| Formula | Symmetry | Method | Atomic volume [Å^3/atom] | experimental value |
|---|---|---|---|---|
| ZnIn2 | I4/mcm | PBE | 23.3 | - |
| ZrCuSi2 | P4/nmm | PET-MAD-S 1.6 (machine-learned potential) | 15.5 | - |
| CdHg3S2Te2 | Cmm2 | PBE | 31.5 | - |
| wurtzite gallium phosphide | No. 186 | PET-OMat-S (machine-learned potential) | 20.9 | GaP (F-43m): volume 20.24 Å³/atom (diffraction) |
| Hf3C2N | Immm | PBE | 12.3 | - |
| LaNiBN | P4/nmm | PBE | 13.1 | volume 13.29 Å³/atom (diffraction) |
| Al<sub>6</sub>GaBP<sub>8</sub> | No. 216 | GFN1-xTB (tight binding) | 20.4 | - |
| Al<sub>2</sub>GeSiO<sub>7</sub> | No. 8 | PBEsol | 10.5 | - |
| ordered In<sub>0.25</sub>Al<sub>0.5</sub>Ga<sub>0.25</sub>As<sub>0.75</sub>Sb<sub>0.25</sub> | No. 8 | MACE-MPA-0 (machine-learned potential) | 26.4 | - |
| YHg | Pm-3m | PBEsol | 24.6 | volume 24.96 Å³/atom (diffraction) |
| ordered Ga<sub>0.4</sub>Al<sub>0.6</sub>As | No. 44 | SevenNet-l3i5 (machine-learned potential) | 23.7 | - |
| Si<sub>2</sub>GeC | No. 156 | PBE | 15.5 | - |